1. c-boron monophosphide, -2.4% biaxial strain in the (001) plane: GW (G0W0 from PBE) computed band-gap energy 1.59 eV [expt.: unstrained BP (F-43m): band gap = 2.1 eV]
2. rock-salt lithium chloride in Fm3̄m: DFT (LDA) computed band-gap energy 6.51 eV [expt.: optical gap = 8.6 eV (lowest absorption peak)]
3. NaNO2 in Imm2: DFT-PBEsol computed band-gap energy 2.39 eV [expt.: optical gap = 3.14 eV (293 K)]
4. YSeH in P6̄m2, +2.4% uniaxial strain along [11-20], other dimensions held: PBE0@PBE computed band-gap energy 2.78 eV
5. HgZnSe₂ in P3m1: HSE03 computed band-gap energy 0.64 eV
6. cubic caesium silver bismuth chloride, at 4 GPa: HSE06@PBE computed band-gap energy 2.54 eV [expt.: Cs2AgBiCl6 (cubic double perovskite, Fm-3m) at ambient pressure: band gap = 2.77 eV (powder, optical absorption)]
7. AgAl in P213: DFT-PBE computed band-gap energy 0.00 eV
8. Heusler HfNi₂Sn: PBEsol+SOC computed band-gap energy 0.00 eV [expt.: band gap = 0 eV (Heusler, a metal, no gap)]
9. Zn₂STe in R3m: HSE06@PBE computed band-gap energy 1.11 eV [expt.: ZnS0.5Te0.5 (alloy): band gap = 2.36 eV]
10. half-Heusler TiPtGe in F-43m, at 12 GPa: DFT-HSE06 computed band-gap energy 1.79 eV
11. Be₂C (diberyllium carbide) in Fm3̄m, -0.8% biaxial strain in the (001) plane: GW (G0W0 from PBE) computed band-gap energy 1.92 eV
12. alpha-germanium monotelluride: HSE06@PBE computed band-gap energy 0.65 eV [expt.: band gap = 0.6 eV (distorted rock salt)]
13. rock-salt lead(II) telluride in Fm3̄m: GLLB-SC computed band-gap energy 1.35 eV [expt.: band gap = 0.32 eV (direct)]
14. wurtzite indium(III) antimonide, started as Cmc21: r2SCAN+rVV10 (remark: doubtful: the gap is so narrow that the bands may be crossed or inverted) computed band-gap energy 0.11 eV [expt.: InSb (sphalerite, F-43m): band gap = 0.17 eV (300 K, direct)]
15. B₂AsSb in R3m, +1.5% uniaxial strain along [0001], other dimensions held: DFT-PBEsol computed band-gap energy 0.57 eV
16. fluorite-type AuGa₂, -1.2% uniaxial strain along [001]: WC computed band-gap energy 0.00 eV [expt.: unstrained AuGa2 (CaF2 type, Fm-3m): band gap = 0 eV (a metal, no gap)]
17. Ti₂RuAl in P4/mmm, on the lattice of Ti2RuCu: DFT-PBE computed band-gap energy 0.00 eV
18. Li2ICl in P4/mmm: SCAN computed band-gap energy 5.24 eV
19. half-Heusler HfPtGe, +2.4% uniaxial strain along [001], other dimensions held: HSE06@PBE computed band-gap energy 1.27 eV
20. half-Heusler titanium cobalt antimonide, at 4 GPa: GW (G0W0 from PBE) computed band-gap energy 1.37 eV
21. scheelite-type lead(II) tungstate in I4₁/a: HSE06@PBE computed band-gap energy 4.36 eV [expt.: optical gap = 4.2 eV (room-temperature reflectance maximum)]
22. zincite (zinc(II) oxide), +1.2% biaxial strain in the (0001) plane: GLLB-SC computed band-gap energy 2.35 eV [expt.: unstrained ZnO (P63mc): band gap = 3.4 eV (0 K)]
23. Li₅Sn₂ in R3̄m: DFT (LDA) computed band-gap energy 0.00 eV
24. 3R-CaGe2 in R-3m: DFT-PBEsol computed band-gap energy 0.00 eV
25. LiAlO₂ (lithium metaaluminate) in I4₁/amd: DFT-r2SCAN computed band-gap energy 7.20 eV
26. HfNiGe in F-43m: HSE03 computed band-gap energy 0.62 eV
27. Mg₈SnGe₃ in Pm3̄m: revPBE computed band-gap energy 0.24 eV
28. WNb in Pm3̄m: DFT-PBEsol computed band-gap energy 0.00 eV
29. greenockite (cadmium(II) sulfide): GW (G0W0 from PBE) computed band-gap energy 2.05 eV [expt.: band gap = 2.45 eV (298 K)]
30. Zr₂HfC₃ in P3̄m1: PBEsol+SOC computed band-gap energy 0.00 eV
31. MoP (molybdenum monophosphide) in I4₁md, on the lattice of TaP: WC computed band-gap energy 0.00 eV [expt.: unstrained MoP (P-6m2): band gap = 0 eV (a metal, no gap)]
32. zinc-blende GaP in F-43m, -0.75% biaxial strain in the (001) plane: GW (G0W0 from PBE) computed band-gap energy 1.98 eV [expt.: unstrained GaP (sphalerite, F-43m): band gap = 2.35 eV (298 K)]